First-principles data

K2Ta2NiAs4 (C222); r2SCAN+rVV10; mean atomic volume: 24.4 A^3/atom
CaGa2Br5Cl (P212121); HSE06; calculated smallest direct gap: 4.58 eV
K2BeTiO4 (P21); G0W0 from r2SCAN; smallest direct bandgap in single-shot GW (G₀W₀) with spin–orbit effects: 7.39 eV; calculated G0W0+SOC direct–fundamental gap difference: 0.00 eV
bcc Sb; r2SCAN+rVV10; mean atomic volume: 26.5 A^3/atom [measured: Sb (R-3m): volume 30.21 Å³/atom (299 K, diffraction)]
RbPt4Si4 (I4/m); r2SCAN; formation enthalpy: -0.72 eV atom⁻¹
SrMgIn3 (I-4m2); PBEsol; ρ_max/ρ_min over crystal directions: 2.01; smallest principal value of the phonon-limited resistivity tensor at 300 K: 17.32 μΩ·cm; square-wire resistivity ρ (w = 8 nm, T = 300 K): 37.1 μΩ·cm; Drude relaxation time at 300 K: 13.0 fs; PBEsol plasma energy: 4.25 eV; ρ_ph(77 K) from Ziman's resistivity formula: 4.46 μΩ·cm
NbTe4I (P-1); r2SCAN+D4; mean atomic volume: 34.3 A^3/atom
Hg3Ge2O5 (C2); an independent-particle absorption spectrum (r2SCAN, shifted to HSE06's gap); birefringence value (Δn) at λ = 589 nm: 1.562; index of refraction n for 589 nm light: 2.89; calculated blueshift of the optical absorption onset from the electronic band gap: 0.83 eV
CsV3O6(SeO3)(TeO3) (P63); r2SCAN, for one domain at 0 K; magnitude of d_33 along [001]: 5.7 pC/N
Y2CuGa3 (P3m1); r2SCAN; net magnetic moment μ: 0.00 μB/atom
Li3CuCl4 (Pm-3m); r2SCAN; formation enthalpy: -1.65 eV atom⁻¹
PbHfO3 (R3m); r2SCAN; maximum thickness-extensional electromechanical coupling k_t²: 14.2 %; maximum longitudinal piezoelectric coefficient d_33: 25.5 pC/N; highest longitudinal piezoelectric stress constant: 3.70 C/m2; maximum piezoelectric voltage constant g_33: 53.8 mV m/N; hydrostatic piezoelectric strain constant: 9.4 pC/N; largest shear piezoelectric strain constant: 56.6 pC/N